NaTl(BF₄)₂ (No. 147); HSE06; computed E_g^dir 7.61 eV; computed E_g (with SOC) 7.09 eV; computed minimum direct band gap with spin-orbit coupling 7.16 eV
CoP₂O₇ (No. 2); HSE06; computed E_g^dir 2.29 eV
C₁₀H₁₁Cl₄CuN₃ (No. 2); HSE06; computed E_g^dir 2.74 eV
SnCl₄·2H₂O (No. 60); r2SCAN+rVV10; computed E_g^dir 3.38 eV; computed E_g (with SOC) 3.38 eV
K6VBr8 (Fm-3m); HSE06; computed E_g^dir 4.00 eV
K3MnBr5 (I4/mcm); HSE06; computed E_g^dir 4.86 eV
HfIrZnAl (No. 216); HSE06; computed E_g^dir 1.20 eV; computed E_g (with SOC) 0.43 eV; computed minimum direct band gap with spin-orbit coupling 1.17 eV
NiFe(PO₄)₂ (No. 146); HSE06; computed E_g^dir 1.22 eV
RbAu(SeO₄)₂ (No. 2); HSE06; computed E_g^dir 3.81 eV; computed E_g (with SOC) 3.71 eV; computed minimum direct band gap with spin-orbit coupling 3.88 eV
Cu₂FeCl₆ (No. 2); HSE06; computed E_g^dir 1.32 eV
Na3CeEr2S6 (C2/m); HSE06 (remark: 4f levels left out); computed E_g^dir 2.96 eV
K₃NaO(NO₂)₂ (No. 71); r2SCAN; computed E_g^dir 0.67 eV
BaCo(SeO₄)₂ (No. 148); HSE06; computed E_g^dir 4.54 eV
Zn3V9O16 (C2); HSE06; computed E_g^dir 1.58 eV
KBS₃ (No. 14); HSE06; computed E_g^dir 3.51 eV; computed E_g (with SOC) 3.41 eV
BaCaP4O12 (P21/c); HSE06; computed E_g^dir 7.60 eV; computed E_g (with SOC) 7.57 eV
CaBi2O4 (Imma); HSE06; computed E_g^dir 2.59 eV; computed E_g (with SOC) 1.94 eV; computed minimum direct band gap with spin-orbit coupling 2.18 eV
K2TaPN4 (I-4); HSE06; computed E_g^dir 4.09 eV; computed E_g (with SOC) 4.08 eV; computed minimum direct band gap with spin-orbit coupling 4.08 eV
C₇H₃KN₂O₆ (No. 15); HSE06; computed E_g^dir 3.31 eV; computed E_g (with SOC) 3.31 eV
Cs₂KNbBr₆ (No. 12); HSE06; computed E_g^dir 1.75 eV
LiCo(SO₄)(OH) (No. 14); HSE06; computed E_g^dir 4.80 eV
InIrO₄ (No. 13); HSE06; computed E_g^dir 0.81 eV
KAlTe₂ (No. 15); HSE06; computed E_g^dir 2.84 eV; computed E_g (with SOC) 2.77 eV; computed minimum direct band gap with spin-orbit coupling 2.77 eV
C20H20O6 (P-1); HSE06; computed E_g^dir 4.63 eV; computed E_g (with SOC) 4.60 eV
Sc2H2BrCl3 (P3m1); HSE06; computed E_g^dir 3.93 eV; computed E_g (with SOC) 3.88 eV
Ba2ZnSi2O7 (C2/c); GW (G0W0 from r2SCAN); computed E_g^dir 7.18 eV; VBM quasiparticle weight Z 0.79; quasiparticle renormalization factor Z at the CBM 0.86; computed E_g (with SOC) 7.01 eV; computed minimum direct band gap with spin-orbit coupling 7.18 eV
Sr2Cu2CoO2S2 (I4/mmm); HSE06; computed E_g^dir 2.63 eV
NaNpPo₂ (No. 166); HSE06; computed E_g^dir 1.75 eV
Li₃Ce₃USe₈ (No. 166); HSE06; computed E_g^dir 2.24 eV
CoGe (Pnma); HSE06; computed E_g^dir 1.23 eV
Cs₃Na₂PuBr₉ (No. 164); HSE06; computed E_g^dir 0.96 eV
germanium monosulfide (GeS) (No. 129); HSE06; computed E_g^dir 1.15 eV; computed E_g (with SOC) 1.13 eV; vs measured: GeS (Pnma): smallest direct gap = 1.6 eV (single crystal, room-temperature absorption); GeS (orthorhombic layered, Pnma): band gap = 1.69 eV (80 K, optical absorption)